Within GGA-PBE, FeCoNi in I4mm is found to have a net magnetic moment of 1.69 μB per atom. In experiments on Fe0.3333Co0.3333Ni0.3333 (alloy, Fm-3m), the saturation moment per atom is 1.7 μB (5 K, SQUID magnetometry).

Within GGA-PBEsol, the (10-10) surface of VMoN2 in P-3m1 (4.8 Å film) is found to have a work function of 4.70 eV.

Within r2SCAN+SOC, the Bi_Mg defect in trigonal MgCu3S2Se2 in P3m1 (1 of 4 replaced) (remark: doubtful: it includes the strain energy of another functional's geometry) is found to have a substitution energy of 2.89 eV.

Within WC, monoclinic GaAlO3 (100) (film thickness 17.7 Å) (remark: doubtful: it includes the strain energy of another functional's geometry) is found to have a surface energy of 0.92 J/m².

orthorhombic Ru2Rh (001) in Cmcm (film thickness 10.7 Å) was studied in GGA-PBEsol, where its mean distance to the nearest neighbour equals 2.595 Å, its distance between the film's outermost nuclei equals 8.525 Å and its shortest distance between two atoms equals 2.568 Å.

Within GGA-PBEsol, tetragonal MgMnN2 in I-42d (remark: doubtful) is found to have a lattice constant a of 4.510 Å and a lattice constant c of 8.653 Å.

The Vac_As× defect in half-Heusler TiCoAs in F-43m (24-atom host supercell) was studied in GGA-PBEsol, where its mean outward shift of the defect site's first shell of neighbours equals 0.045 Å and its largest shift of a host atom equals 0.045 Å.

Nb substituting for W in WGeSi in I4mm (1 in 9) was studied in PET-MAD-S 1.6 (machine-learned potential), where its substitution energy equals -0.86 eV.

Within GGA-PBEsol, trigonal InAl2P2As (11-20) in P3m1 (film thickness 6.0 Å) is found to have an ionization potential of 5.40 eV.

Within PET-MAD-S 1.6 (machine-learned potential), CaF2-type CoSi2 (111) (film thickness 9.2 Å) is found to have a surface energy of 1.51 J/m².

Within WC+SOC, orthorhombic CoSBr in Pmmn is found to have a density of states within about 0.2 eV of the Fermi level of 0.282 states/eV per atom.

monoclinic MgSiO3 (001) in C2/m (film thickness 11.0 Å) was studied in LDA, where its ionization potential equals 6.32 eV.

L21 NbNi2Al (110) (film thickness 4.2 Å) was studied in r²SCAN, where its surface energy equals 2.07 J/m².

Within MS2, triclinic HfZrSiO6 in P1 (remark: doubtful: it includes the strain energy of another functional's geometry) is found to have an energy of mixing from HfZr2O6 and HfSi2O6 in the C2 structure of -3.042 meV/atom.

tetragonal In3P2As (100) in I-4m2 (film thickness 4.3 Å) was studied in GGA-PBE (remark: doubtful), where its distance between the film's outermost nuclei equals 3.437 Å.

Within r²SCAN, rock-salt ZrC is found to have a density of states within about 0.4 eV of the Fermi level of 0.138 states/eV per atom.

Within r²SCAN, hexagonal LiZnSb (11-20) in P63mc (film thickness 8.7 Å) is found to have an electron affinity of 3.25 eV.

rhombohedral ordered In0.5Ga0.5N in R3m was studied in GGA-PBE, where its lattice constant a equals 3.394 Å and its lattice constant c equals 16.73 Å.

hexagonal ScAgGe (10-10) in P-62m (film thickness 9.8 Å) was studied in GGA-PBE (remark: doubtful: it includes the strain energy of another functional's geometry), where its surface energy equals 1.43 J/m².

A sheet of BiSbTe3 in R3m (1 layer) was studied in PBE+D3(BJ), where its ionization potential equals 5.05 eV.

An ultrathin sheet of 4H-PbI2 (2-layer) was studied in r2SCAN+D3(BJ), where its calculated smallest direct gap equals 2.901 eV. Experimentally, PbI2 (P63mc) has an optical gap of 2.58 eV (nanostructure, 3 layers, 3 nm, 4 K, exciton photoluminescence peak wavelength).

The Li_Pd defect (11-fold site) in trigonal Pd6GeSi2 in P31m (1 of 18 replaced) was studied in GGA-PBE (remark: doubtful: it includes the strain energy of another functional's geometry), where its substitution energy equals -0.26 eV.

L12 TiCo3 (111) in Pm-3m (film thickness 4.1 Å) was studied in GGA-PBEsol (remark: doubtful), where its mean distance to the nearest neighbour equals 2.395 Å, its distance between the film's outermost nuclei equals 2.125 Å and its shortest distance between two atoms equals 2.372 Å.

Within LDA, the Sb_Te defect (site 4 of 4) in trigonal Sc4GeTe7 in P-3m1 (1 of 21 replaced) (remark: doubtful: it includes the strain energy of another functional's geometry) is found to have a substitution energy of 1.03 eV.

An ultrathin sheet of monoclinic ordered In0.5Ga0.5S0.5Se0.5 in Cm (1 layer thick) was studied in rev-vdW-DF2, where its electron affinity equals 4.57 eV.

Within GGA-PBE, cubic Laves phase HfFe2 is found to have a lattice constant a of 7.007 Å. As measured, it has a = 7.02 Å.

Within LDA, trigonal ordered Ga0.5Al0.5N (11-20) in P3m1 (film thickness 9.5 Å) (remark: doubtful: it includes the strain energy of another functional's geometry) is found to have a surface energy of 2.27 J/m².

A neutral Al interstitial in MgCuAl2 in Cmcm (32-atom cell, from the pure elements) was studied in r²SCAN, where its formation energy equals 2.03 eV.

Within AM05, triclinic ordered Mg0.25Zn0.625Cd0.125O in P1 is found to have a mean electron effective mass of 0.20 electron masses.

Within optB88-vdW, monoclinic TiSnSe4 in P2/m is found to have a formation energy of -0.69 eV per atom.

The Ti_i× defect in hcp Ti (36-atom supercell, elemental reference states) was studied in MACE-MPA-0 (machine-learned potential), where its formation energy equals 2.76 eV.

The C_N defect in hexagonal ordered W0.5Mo0.5N in P63/mmc (1 of 16 replaced) was studied in r2SCAN+SOC (remark: doubtful: it includes the strain energy of another functional's geometry), where its substitution energy equals 0.12 eV.